DFT results

Calculations on Ti2SiGe in Cmmm with r²SCAN+rVV10 (remark: doubtful) yield an average Fermi velocity of 3.299 10⁵ m/s.

With r²SCAN+D3(BJ), we obtain for orthorhombic Sr2PtO4 in Cmmm, #65 a mean electronic dielectric constant ε∞ of 4.048 and a n∞ (orientational average) of 2.012.

Calculations on hexagonal RbZnBi in P-6m2, #187 with PBEsol (remark: without LO-TO splitting) yield a highest-frequency Γ mode without LO–TO splitting of 170 1/cm.

Calculations on tetragonal Li2Pd3Zn in P4/mmm, #123 with N12 (remark: without LO-TO splitting) yield a highest-frequency Γ mode without LO–TO splitting of 452 1/cm.

Calculations on L12 TaCo3 in Pm-3m, #221 (biaxially strained by +1.5% in the (001) plane) with SCAN yield a calculated Eg of 0.00 eV.

Calculations on cubic BaCaY4O8 in F-43m, #216 with r2SCAN yield a mean electronic dielectric constant ε∞ of 3.567, a n∞ (orientational average) of 1.889 and an extraordinary minus ordinary refractive index of 0.000.

Calculations on RaO2 in C2/m with DD-r²SCANH yield a calculated Eg of 5.55 eV.

Calculations on hexagonal LuAuGe in P63mc, #186 with r2SCAN yield an average volume per atom of 19.9 Å^3/atom. Experimentally, it has a volume of 19.68 Å³/atom (diffraction).

With r²SCAN+rVV10, we obtain for cubic RuRhZnSn in F-43m, #216 a calculated Eg of 0.00 eV.

With PET-OMAD-S (machine-learned potential), we obtain for Zr3Li3Cu2 in P-62m (remark: without LO-TO splitting) a highest-frequency Γ mode without LO–TO splitting of 364 1/cm.

Calculations on orthorhombic TaZrCN in Pmm2, #25 (with the lattice vectors of HfZrCN) with HSE06 yield a DOS within ~0.2 eV of EF of 0.171 states/eV per atom.

With PBEsol, we obtain for orthorhombic CsLuInF7 in Amm2, #38 a calculated Eg of 4.36 eV.

With r2SCAN, we obtain for tetragonal Mg2HgZnS4 in I-42m, #121 a unit-cell edge length a of 5.691 Å, a unit-cell parameter c of 11.15 Å, a density of 4.071 g/cm³, a mean NN distance of 2.396 Å and an avg. distance from S to its 4 NNs of 2.451 Å.

Calculations on tetragonal BaMn2Bi2 in I4/mmm, #139 (pressurized to 2 GPa) with PBEsol yield a DOS within ~0.2 eV of EF of 0.161 states/eV per atom and a largest on-site spin moment of 3.729 Bohr magnetons. In experiments on BaMn2Bi2 (ThCr2Si2-type, I4/mmm) at ambient pressure, the ordered moment is 3.83 μB (single crystal, for Mn, 4 K, single-crystal neutron diffraction).

Calculations on monoclinic Si2SeS3 in C2, #5 with PET-OMAD-S (machine-learned potential) yield a compression modulus of 26 GPa.

With HSE06, we obtain for hexagonal BaAu3Ga2 in P6/mmm, #191 a DOS within ~0.2 eV of EF of 0.371 states/eV per atom, a modulus of rigidity (Hill average) of 11.69 GPa, a modulus of elasticity (Hill average) of 33.12 GPa, a stiffness matrix element C11 of 82.69 GPa, a stiffness matrix element C12 of 52.92 GPa and a stiffness matrix element C13 of 76.23 GPa.

With HSE06, we obtain for monoclinic Be3ZnSeTe3 in Pm, #6 ((100) in-plane biaxial strain of +2%, no out-of-plane cell relaxation) (remark: without LO-TO splitting) a highest-frequency Γ mode without LO–TO splitting of 507 1/cm.

Calculations on CsK3Au2P2 in Pm with r²SCAN+D3(BJ)-ATM (remark: doubtful) yield a mean electronic dielectric constant ε∞ of 6.110 and a n∞ (orientational average) of 2.472.

Calculations on trigonal BaInGe in P3m1, #156 with BEEF-vdW yield a calculated Eg of 0.00 eV.

Calculations on rhombohedral Cs3K3TeS2Se3 in R3, #146 with r2SCAN yield a heat of formation of -1.11 eV per atom.

Calculations on tetragonal scheelite BiVO4 in I41/a (-1% uniaxial strain along [001]) with r2SCAN yield an average volume per atom of 12.7 Å^3/atom. Experiment gives unstrained BiVO4 (Pbcn) a volume of 13.51 Å³/atom (diffraction).

With PET-OMAD-S (machine-learned potential), we obtain for hexagonal Hf4ZnGeC2 in P-6m2, #187 an average volume per atom of 15.7 Å^3/atom.

With HSE06, we obtain for monoclinic RbTlCuAuI4 in C2, #5 (-1% [100] uniaxial strain) an E_strained − E_unstrained of 0.175 meV per atom and a σ (uniaxial, tension positive) of -0.133 GPa.

With LDA, we obtain for orthorhombic Sc8In2AlGa in Imm2, #44 (remark: doubtful: it includes the strain energy of another functional's geometry) a ΔH_mix relative to Sc4InAl (P-6m2) and Sc4InGa (P-6m2) of -1.957 meV per atom.

Calculations on orthorhombic ZrGeS3Se in Cmc21, #36 with vdW-DF3-opt1 yield a heat of formation of -1.00 eV per atom.

Calculations on Ga2Al2PAs3 in Cm with r²SCAN+D3(BJ) yield a lowest q = 0 optical phonon frequency ν_opt (minus sign if imaginary) of 72.08 1/cm, a mean electronic dielectric constant ε∞ of 9.206 and a n∞ (orientational average) of 3.034.

With PBEsol, we obtain for monoclinic Cu2CdSnTeS3 in Cm, #8 a modulus of rigidity (Hill average) of 23.08 GPa, a modulus of elasticity (Hill average) of 62.12 GPa, a highest Gamma-point phonon wavenumber of the calculated cell of 318.6 1/cm, a ΔH_mix relative to Cu2CdSnTe4 (I-42m) and Cu2CdSnS4 (I-42m) of 24.63 meV per atom, a Poisson's ratio νH in the Hill approximation of 0.346 and a polycrystalline P-wave velocity of 4.283 km s⁻¹.

With HSE06, we obtain for orthorhombic ScNi2Zn in Immm, #71 a DOS within ~0.4 eV of EF of 0.534 states/eV per atom.

With PET-OMat-S (machine-learned potential), we obtain for rhombohedral FePtF6 in R-3, #148 (with the lattice vectors of CuPtF6) (remark: without LO-TO splitting) a highest-frequency Γ mode without LO–TO splitting of 638 1/cm.

Calculations on tetragonal NiAuSn in I4/mmm, #139 (+1.5% [100] uniaxial strain) with r²SCAN+rVV10 yield an average volume per atom of 17.1 Å^3/atom.

Calculations on SnGeSi6 in P3m1 with r2SCAN (remark: doubtful: the gap is so narrow that the bands may be crossed or inverted) yield a calculated Eg of 0.09 eV.

With PBEsol, we obtain for orthorhombic WTi2Ru5 in Fmm2, #42 (with the lattice vectors of WMo2Ru5) (remark: doubtful) an electron-phonon resistivity at 300 K of 103.3 μΩ cm.